Computed values

Calculations on monoclinic Ag3BiTe4 (No. 12) with LDA (remark: doubtful: it includes the strain energy of another functional's geometry) yield an energy of formation of -0.01 eV/atom.
With HSE06, we obtain for Ge5Si3 (Cm) (-1% biaxial strain in the (010) plane) a calculated band gap of 0.95 eV.
With rVV10, we obtain for tetragonal NOIF4 (No. 108) (under 3 GPa) a volume of 14.6 Å³/atom.
With SevenNet-0 (machine-learned potential), we obtain for orthorhombic Ba2ZnSi (No. 38) a bulk modulus of 24 GPa.
Calculations on ZnFeSb (P4/nmm) (on the lattice of CuFeSb) with HSE06 yield a density of states within about 0.2 eV of the Fermi level of 0.126 states/eV per atom, a spin polarisation near the Fermi level of 71.92 % and a largest spin moment on one atom of 3.071 μB.
With revM11, we obtain for Ba4SeTe3 (Cmmm) (-0.8% biaxial strain in the (001) plane) a calculated band gap of 6.69 eV.
Calculations on PdCu2Ag (P4/mmm) with PBEsol yield a bulk modulus of 159 GPa.
Calculations on V2CSi (Pmn21) (on the lattice of Mo2CSi) with r2SCAN yield a mean distance to the nearest neighbour of 2.163 Å and a mean distance from the V site to its first shell of neighbours of 2.044 Å.
Calculations on Ti2Pt2NiCuAl2 (P-4m2) (-2% uniaxial strain along [001]) with r2SCAN yield a lowest optical phonon at the zone centre (negative if imaginary) of -27.07 cm⁻¹.
With HSE06, we obtain for monoclinic In6SbAs5 (No. 8) (remark: doubtful) a calculated band gap of 0.30 eV.
Calculations on monoclinic ordered Si0.75Ge0.25O2 (No. 5) with HSE06 (remark: doubtful: it includes the strain energy of another functional's geometry) yield an energy of mixing from SiO2 and GeO2 in the P41212 structure of 4.967 meV/atom.
With r2SCAN+D3(BJ), we obtain for InGa5Se5S (Cm) (at 1 GPa) a volume of 24.0 Å³/atom.
Calculations on trigonal GeSi2 (No. 156) with PBEsol on HSE06 bands + SOC yield a hole mobility at 300 K (along c) of 1019 cm²/(V s) and a hole mobility at 300 K (along the stress) of 1019 cm²/(V s).
With PBEsol, we obtain for NbN (I41md) a volume of 10.7 Å³/atom. Experimentally, NbN (Fm-3m) has a volume of 10.57 Å³/atom (diffraction).
With PBEsol, we obtain for wurtzite AlP (P63mc) (+1% biaxial strain in the (0001) plane) a calculated smallest direct gap of 2.150 eV. Measurements on unstrained AlP (cubic, F-43m) find a smallest direct gap of 3.6 eV (4.2 K, at Γ point).
With SevenNet-0 (machine-learned potential), we obtain for Ge7C (Pmm2) (remark: doubtful: it relaxed to a cell whose proportions differ from the given one's by over 8%) an energy of formation of 0.25 eV/atom.
Calculations on PbO2 (Pnnm) (at 3 GPa) with HISS (remark: doubtful) yield a volume of 13.2 Å³/atom. In experiments on PbO2 (P42/mnm) at ambient pressure, the volume is 13.88 Å³/atom (diffraction).
With PET-OMAD-S (machine-learned potential), we obtain for monoclinic ZrScRh10 (No. 12) (-2.25% uniaxial deformation along [100], cell otherwise fixed) an energy relative to the unstrained cell of 8.398 meV/atom and a uniaxial stress, positive in tension of -8.582 GPa.
Calculations on tetragonal Zn2Pt5Cu (No. 139) (at the lattice parameters of Mg2Pt5Cu) with PBEsol (remark: doubtful) yield a density of states within about 0.2 eV of the Fermi level of 0.612 states/eV per atom.
With vdW-DF2, we obtain for CsLaSe2 (P-3m1) a volume of 39.3 Å³/atom.
With PBEsol, we obtain for cubic Y2Ni6B (No. 225) a calculated band gap of 0.00 eV.
Calculations on tetragonal YLuV2Se8 (No. 82) (+1.5% biaxial (001) strain at constant perpendicular cell length) with HSE12 yield a calculated smallest direct gap of 1.189 eV.
With r2SCAN, we obtain for monoclinic Mg5NiO6 (No. 12) a hole mass (harmonic mean over directions) of 1.522 m_e and a largest spin moment on one atom of 1.666 μB.
Calculations on tetragonal TaV2N3 (No. 123) (at the lattice parameters of TaNb2N3) with r2SCAN yield a net moment of 0.28 μB/atom.
With HISS, we obtain for tetragonal MgInZr8Ag2 (No. 139) (at the lattice parameters of MgInZr8Cu2) a calculated band gap of 0.00 eV.
Calculations on CoPtNiAl3 (P4mm) with r2SCAN yield an energy of formation of -0.74 eV/atom.
Calculations on monoclinic SrMg2Zn2 (No. 12) with MACE-MPA-0 (machine-learned potential) (remark: without LO-TO splitting) yield a top optical phonon of 214 cm-1.
Calculations on tetragonal RbGaF4 (No. 123) with PBEsol (remark: without LO-TO splitting) yield a top optical phonon of 595 cm-1.
With r2SCAN, we obtain for monoclinic ordered AuGaSe1.5S0.5 (No. 8) a mean electron mass of 0.54 m_e.
Calculations on cubic Sc2IrZn (No. 225) with r2SCAN yield an electron-phonon coupling constant λ of 0.336 and an electrons' mean free path at 300 K of 6.990 nm.
Calculations on tetragonal CuAg3Zn4 (No. 123) with PBEsol yield a lowest optical phonon at the zone centre (negative if imaginary) of 65.21 cm⁻¹.
Calculations on tetragonal CuGaAl (No. 129) with MACE-MPA-0 (machine-learned potential) yield an elastic Debye temperature of 340.3 K.